Within r²SCAN, Al3Pt2Fe (No. 164) is found to have a maximum atomic magnetic moment μ_max of 2.00 μ_B, a volume magnetization μ0M of 0.00 T, a modulus of the electron spin polarization P(EF) of 0.0 % and an energy by which FM order is favored over the best competing order of -41 meV per magnetic atom. Within r²SCAN, ZnNi2Fe2B4 (No. 71) is found to have a maximum atomic magnetic moment μ_max of 1.96 μ_B, a volume magnetization μ0M of 0.59 T, a modulus of the electron spin polarization P(EF) of 25 % and an energy by which FM order is favored over the best competing order of 6.9 meV per magnetic atom. Within r2SCAN+U, Ni2K5F12 (No. 166) (remark: the magnetic order is undecided) is found to have a maximum atomic magnetic moment μ_max of 0.59 μ_B, a volume magnetization μ0M of 0.04 T, a modulus of the electron spin polarization P(EF) of 100 % and an energy by which FM order is favored over the best competing order of 1 meV per magnetic atom. CrFeTlF6 (No. 119) was studied in r2SCAN+U, where its maximum atomic magnetic moment μ_max equals 3.47 μ_B, its volume magnetization μ0M equals 0.62 T and its energy by which FM order is favored over the best competing order equals 4 meV per magnetic atom. Ni3TeO6-type WFeMn2O6 was studied in r²SCAN, where its maximum atomic magnetic moment μ_max equals 4.05 μ_B, its volume magnetization μ0M equals 0.42 T and its energy by which FM order is favored over the best competing order equals -81 meV per magnetic atom. Within r2SCAN+U, PbFeO3 (Pnma) is found to have a maximum atomic magnetic moment μ_max of 3.93 μ_B, a volume magnetization μ0M of 0.00 T, a modulus of the electron spin polarization P(EF) of 0.0 % and an energy by which FM order is favored over the best competing order of -154 meV per magnetic atom. When PbFeO3 (charge-ordered orthorhombic perovskite superstructure, Cmcm) is measured, the ordered moment is 3.8 μB (for Fe, 2 K, neutron powder diffraction). CuCs2O2 (No. 74) was studied in r²SCAN, where its maximum atomic magnetic moment μ_max equals 0.58 μ_B, its volume magnetization μ0M equals 0.00 T and its energy by which FM order is favored over the best competing order equals -11 meV per magnetic atom. Ba2CrF6 (P-1) was studied in r2SCAN+U, where its maximum atomic magnetic moment μ_max equals 3.13 μ_B, its volume magnetization μ0M equals 0.00 T and its energy by which FM order is favored over the best competing order equals -1 meV per magnetic atom. NiCdF4 (No. 14) was studied in r2SCAN+U, where its maximum atomic magnetic moment μ_max equals 1.75 μ_B, its volume magnetization μ0M equals 0.00 T and its energy by which FM order is favored over the best competing order equals -15 meV per magnetic atom. Mn2NiGeO6 (No. 148) was studied in r2SCAN+rVV10, where its maximum atomic magnetic moment μ_max equals 3.96 μ_B, its volume magnetization μ0M equals 0.00 T and its energy by which FM order is favored over the best competing order equals -73 meV per magnetic atom. Within GGA-PBE, Fe5Pd3B (P-62m) is found to have a maximum atomic magnetic moment μ_max of 2.77 μ_B, a volume magnetization μ0M of 0.00 T, a modulus of the electron spin polarization P(EF) of 0.0 % and an energy by which FM order is favored over the best competing order of -13 meV per magnetic atom. Mn2CaP2 (No. 164) was studied in r²SCAN, where its maximum atomic magnetic moment μ_max equals 3.84 μ_B, its volume magnetization μ0M equals 0.00 T and its energy by which FM order is favored over the best competing order equals -405 meV per magnetic atom. Experimentally, it has an ordered moment of 4.2 μB (for Mn, give or take 0.5, at a low temperature, by neutron diffraction, on a single crystal).